First-principles data

CoNiGeSi (Pmc21) by r²SCAN -> crystal density 7.311 g cm⁻³, avg. NN distance rNN 2.284 Å, unit-cell edge length a 3.309 Å, lattice parameter b 5.796 Å, c-axis length 5.172 Å, avg. NN distance at the Co site (10 neighbors) 2.497 Å
orthorhombic SnGeSSe (No. 31) by DFT-LDA -> ΔEf -0.4 eV/atom
Ag2InGaSSe3 (P1) by HSE -> ΔEf -0.6 eV/atom
Rb3AgI2 (Immm) by GGA-PBEsol (remark: doubtful) -> me* 0.66 m₀
monoclinic CsMgAuSeS (No. 12) by GGA-PBEsol -> volume per atom 28 Å³/atom
orthorhombic Ga₅P₃Se₃ (No. 25) by GGA-PBEsol -> Debye temperature from elastic wave velocities 315.9 K
monoclinic KHClI (No. 6), at 8 GPa by DFT-LDA -> volume per atom 21 Å³/atom
Ru2Rh2Co (Immm) by GGA-PBEsol -> computed electronic band gap 0.0 eV
FrRhF6 (R-3) by r²SCAN+rVV10 -> net magnetization 0.2 μB/atom
tetragonal Ag₂HgSiSe₄ (No. 121), +2.25% shear strain between [110] and [001] by PET-MAD-S 1.6 (machine-learned potential) -> strain energy per atom 0.884 meV per atom, shear stress τ 0.436 GPa
monoclinic K₂Li₂PtO₄ (No. 12) by r²SCAN+D3(BJ)-ATM -> volume per atom 12 Å³/atom
triclinic MgGaAlSeSTe₂ (No. 1), +1% biaxial strain in the (010) plane by r²SCAN (remark: without LO-TO splitting) -> highest phonon wavenumber at q = 0 (without LO–TO splitting) 398 cm^-1
hexagonal SnTe (No. 194) by PET-OMat-S (machine-learned potential) -> volume per atom 33 Å³/atom [expt.: SnTe (Fm-3m): volume = 31.55 Å³/atom (diffraction)]
GaP (P63/mmc) by rSCAN -> density of states within about 0.2 eV of the Fermi energy 0.336 states/eV per atom, Fermi velocity averaged over the Fermi surface 6.964 10⁵ m/s, total energy per atom referenced to the zinc-blende (B3) structure 509.5 meV per atom
orthorhombic La₂AuSi (No. 47) by HSE -> computed electronic band gap 0.0 eV
TaGe (I41/amd) by optB86b-vdW -> ΔEf 0.0 eV/atom
monoclinic MgTa₂O₆ (No. 12) by GGA-PBEsol -> lowest optical-branch frequency at the BZ center (negative for an imaginary mode) -93.80 cm^-1, ⟨ε∞⟩ 4.162, long-wavelength refractive index n∞ averaged over polarisation directions 2.040 [expt.: MgTa2O6 (P42/mnm): refractive index = 2.18 (along c, direct focusing in a polarizing microscope)]
tetragonal Si₅GeSn₄ (No. 119), at 4 GPa by r²SCAN (remark: without LO-TO splitting) -> highest phonon wavenumber at q = 0 (without LO–TO splitting) 388 cm^-1
hexagonal LaPdSn (No. 194) by HSE -> ΔEf -1.0 eV/atom
Hf2InN (R3m) by r²SCAN -> unit-cell edge length a 3.228 Å, c-axis length 22.30 Å, crystal density 12.03 g cm⁻³, avg. NN distance rNN 2.452 Å
trigonal In₅ScN₆ (No. 157) by r²SCAN -> me* 0.15 m₀
Al2NP (Pmc21), -3% biaxial strain in the (010) plane by PET-OMat-S (machine-learned potential) -> volume per atom 14 Å³/atom
tetragonal ZrAuGa₂ (No. 123), at 1.5 GPa by HISS -> density of states within about 0.2 eV of the Fermi energy 0.272 states/eV per atom, Fermi velocity averaged over the Fermi surface 8.434 10⁵ m/s
PtTe2 (P-3m1), -0.8% biaxial strain in the (0001) plane by r²SCAN -> density of states within about 0.2 eV of the Fermi energy 0.367 states/eV per atom, Fermi velocity averaged over the Fermi surface 5.021 10⁵ m/s, strain energy per atom 1.521 meV per atom, average of the two in-plane principal stresses (tension taken as positive) -1.201 GPa